NiLi$_2$O$_3$ in C2/m, #12 by r2SCAN → average volume per atom 7.9 Å³ per atom
Sn$_2$Pt$_2$Cs in P-3m1, #164 by r2SCAN → average volume per atom 30.1 Å³ per atom
Tl$_3$AsS$_3$ in R3m, #160 by r2SCAN+rVV10 → average volume per atom 26.4 Å³ per atom; vs experiment: volume 26.41 Å³/atom (diffraction)
Ir$_3$Sc$_2$Si in P6$_3$/mmc, #194 by r2SCAN → average volume per atom 15.8 Å³ per atom
Sn$_{17}$NiOSe$_{35}$ in Cm, #8 by r2SCAN+rVV10 → average volume per atom 25.7 Å³ per atom
RhAcRa$_3$O$_6$ in R-3c, #167 by r2SCAN → average volume per atom 18.3 Å³ per atom
Li$_4$K$_2$O$_3$ in I4/mmm, #139 by r2SCAN+rVV10 → average volume per atom 11.2 Å³ per atom
PbWTa$_5$ in P4/nmm, #129 by r2SCAN+rVV10 → average volume per atom 19.2 Å³ per atom
SrSc4Si4 in Pmmn by r2SCAN → average volume per atom 21.6 Å³ per atom
PdLaGe in I4$_1$md, #109 by r2SCAN → average volume per atom 23.2 Å³ per atom
α-GaLiO$_2$ by r2SCAN+rVV10 → average volume per atom 8.7 Å³ per atom; vs experiment: GaLiO2 (Pna21): volume 10.75 Å³/atom (diffraction)
LuI$_2$ in P-3m1, #164 by r2SCAN+rVV10 → average volume per atom 33.8 Å³ per atom